DFT results

CsLiHgTe2 (I-4m2) / r2SCAN meta-GGA / atomic volume 34.3 Å³/atom
GaInS3 (P6_1, #169), (0001) in-plane biaxial strain of -1% / r2SCAN meta-GGA / atomic volume 23.6 Å³/atom
NiPt3Si8 (Pm-3m, #221) / LAK / atomic volume 15.4 Å³/atom
Co2Ni2RuSi10 (R3m, #160), (0001) in-plane biaxial strain of -3.6% / r2SCAN meta-GGA / atomic volume 12.6 Å³/atom
Hf2MnCo3 (R-3m), -0.5% biaxial strain in the (0001) plane / DFT-LDA / atomic volume 12.7 Å³/atom
MoReSe8VW (Pmm2, #25) / DFT-LDA / atomic volume 18.7 Å³/atom
Li2O8Ti3Zn (P2_13, #198), (001) in-plane biaxial strain of +0.8% / DFT (PBEsol) / atomic volume 10.4 Å³/atom
In2MgN4Si (I-42m, #121), (001) in-plane biaxial strain of +0.8% / MACE-MPA-0+D3(BJ) (machine-learned potential) / atomic volume 13.0 Å³/atom
Fe4Ge4Hf2Nb (Immm, #71) / r2SCAN meta-GGA (remark: doubtful) / atomic volume 15.0 Å³/atom
AlAu2Pd3 (Cmmm, #65), (001) in-plane biaxial strain of -2% / r2SCAN meta-GGA / atomic volume 15.4 Å³/atom
Pd4Cd3Al (I4/mmm) / HSE06 hybrid DFT / atomic volume 16.4 Å³/atom
CaO3Pd (P6_3/mmc, #194), at a pressure of 12 GPa / r2SCAN meta-GGA / atomic volume 11.5 Å³/atom
AsAuIn2S2 (I-4m2, #119) / PET-MAD-S 1.6+D3(BJ) (machine-learned potential) / atomic volume 25.1 Å³/atom
cubic germanium(II) telluride (Fm-3m, #225), at a pressure of 2 GPa / r2SCAN meta-GGA / atomic volume 25.8 Å³/atom; vs measured: GeTe (Fm-3m) at ambient pressure: volume = 27.16 Å³/atom (diffraction)
Hf2SnS3Se3 (P3m1) / r2SCAN+rVV10 / atomic volume 23.9 Å³/atom
cobalt diselenide (C2/m, #12) / HISS / atomic volume 16.9 Å³/atom; vs measured: CoSe2 (Pa-3): volume = 16.76 Å³/atom (diffraction)
Bi2SbSc6Te3 (C2/m, #12) / DFT (PBEsol) / atomic volume 25.1 Å³/atom
BaIrO2 (Cmcm, #63) / DFT (PBEsol) / atomic volume 16.8 Å³/atom
Cl4CsCu2Tl (I222, #23) / PET-MAD-S 1.6+D3(BJ) (machine-learned potential) / atomic volume 29.0 Å³/atom
AuCoCu2In2 (P-4m2, #115) / HSE06 hybrid DFT / atomic volume 16.4 Å³/atom
BiGa2Mg5 (I4/mmm, #139), (001) in-plane biaxial strain of +1.6% / r2SCAN meta-GGA / atomic volume 21.9 Å³/atom
PdSn4 (Ccce, #68), under uniaxial strain of +2% in the [100] direction / r2SCAN meta-GGA / atomic volume 24.4 Å³/atom; vs measured: unstrained PdSn4 (Ccce): volume = 23.55 Å³/atom (diffraction)
MAX-phase AlNTi2 / DFT (PBEsol) / atomic volume 12.9 Å³/atom
AgCuGeTe4Zn (I-4, #82), (001) in-plane biaxial strain of -1% / SevenNet-0 (machine-learned potential) / atomic volume 29.6 Å³/atom